Task: estimate the HISS result for ZnSnO2 [P-1].
Answer: calculated largest spacing between adjacent energy levels near the Fermi level 2.833 eV and calculated energy gap between occupied and unoccupied states 2.833 eV

Q: What does HISS give for an ultrathin sheet of Bi2ZnF12 (remark: doubtful)?
A: The calculated largest spacing between adjacent energy levels near the Fermi level is 5.236 eV.

Task: estimate the OFR2 result for cubic barium metastannate.
Answer: calculated largest spacing between adjacent energy levels near the Fermi level 0.922 eV and calculated energy gap between occupied and unoccupied states 0.922 eV
Experiment gives it a band gap of 3.1 eV (perovskite).

Q: What does r2SCAN+rVV10 give for a Zn dopant on a Si site (ZnSi) in chalcopyrite magnesium silicon arsenide (1 in 10)?
A: The calculated largest spacing between adjacent energy levels near the Fermi level is 1.374 eV and the calculated energy gap between occupied and unoccupied states is 0.000 eV.
Experiment gives undoped MgSiAs2 (I-42d) an optical gap of 1.83 eV (at an unstated temperature).